DFT results

Task: estimate the DFT (LDA) result for ScVAs2Br2 in Pm.
Answer: computed direct gap E_g,dir 0.599 eV

Task: estimate the PBE0@PBE result for the cubic gallium nitride (110) surface (thickness t = 11.0 Å).
Answer: computed direct gap E_g,dir 3.648 eV
Experimentally, bulk GaN (zincblende, F-43m) has a band gap of 3.3 eV (0 K, direct).

Task: estimate the DFT (LDA) result for the silver indium sulfide (010) surface in Pna2₁ (thickness t = 16.3 Å).
Answer: computed direct gap E_g,dir 0.816 eV
As measured, bulk AgInS2 (Pna21) has a band gap of 1.98 eV (300 K, polarized electroreflectance).

Q: What does HSE03 give for the Ga₂AlB₃N₆ (010) surface in Cm (thickness t = 4.3 Å)?
A: The computed direct gap E_g,dir is 1.660 eV.

Q: What does HSE06@PBE give for PbCaS₂ in R3̄m?
A: The computed direct gap E_g,dir is 2.352 eV.

Q: What does HSE03 give for the Zn₂HgCd₂S₅ (112̄0) surface in R3m (thickness t = 6.0 Å)?
A: The computed direct gap E_g,dir is 2.635 eV.

Q: What does HSE06@PBE give for the ordered Ge₀.₄Si₀.₆ (001) surface in C2/m (film thickness: 16.1 Å, termination: H)?
A: The computed direct gap E_g,dir is 1.638 eV.

Q: What does DFT (r2SCAN) give for a (110)-oriented surface of behierite (BTaO₄) (thickness t = 13.2 Å)?
A: The computed direct gap E_g,dir is 3.811 eV.

Q: What does HSE06@PBE give for the AlGaInP₃ (010) surface in Imm2 (thickness t = 6.0 Å)?
A: The computed direct gap E_g,dir is 1.509 eV.

Task: estimate the DFT-PBEsol result for a thin film exposing the (010) face of SnBaS₂ (≈12 Å thick, Ba → Pb substitution at the outermost Ba sites).
Answer: computed direct gap E_g,dir 1.743 eV

Task: estimate the HSE06@PBE result for a thin film exposing the (100) face of gallium oxide (slab thickness of about 12 Å).
Answer: computed direct gap E_g,dir 3.969 eV

Q: What does hybrid DFT (HSE06) give for the SnPbSTe (112̄0) surface in R3m (thickness t = 4.3 Å)?
A: The computed direct gap E_g,dir is 1.876 eV.

Task: estimate the DFT-PBE result for the (100) surface of ScGaO3 in C2/m (12.7 Å film).
Answer: computed direct gap E_g,dir 3.446 eV

Q: What does PBEsol+D3 give for T2-Al₂MgC₂?
A: The computed direct gap E_g,dir is 2.897 eV.

Q: What does r2SCAN+rVV10 give for a 2D sheet of rhombohedral molybdenum disulfide (1-layer slab)?
A: The computed direct gap E_g,dir is 1.904 eV.

Q: What does DFT-PBE give for the (10-10) surface of wurtzite AlN in P63mc (13.6 Å film)?
A: The computed direct gap E_g,dir is 2.769 eV.
In experiments on bulk AlN (2H, P63mc), the band gap is 6.05 eV (direct).